Ag1 Ga1 O2 Sn1 (P1, no. 1) by r²SCAN+rVV10 => formation energy per atom -1.27 eV/atom
skutterudite RhSb3, nonmagnetic calculation by r²SCAN+rVV10 => formation energy per atom -0.44 eV/atom; vs experiment: RhSb3 (Im-3): formation enthalpy -140 kJ/mol (give or take 0.022, by direct synthesis calorimetry)